DFT results

At the PET-OMAD-S (machine-learned potential) level, trigonal Cu-Bi compound Cu3Bi2 (P-3m1) shows an atomic volume of 20.1 A^3/atom.
According to DFT (PBEsol), orthorhombic ordered Ge0.5Si0.5O2 (C2221) ((010) biaxial strain, ε = +1%) has an atomic volume of 14.8 A^3/atom.
According to DFT (PBE), L12 NbZn3 has an atomic volume of 15.2 A^3/atom. Experiment gives it a volume of 15.22 Å³/atom (diffraction).
According to DFT (r2SCAN), LiAsF6 (R-3) has an atomic volume of 13.3 A^3/atom.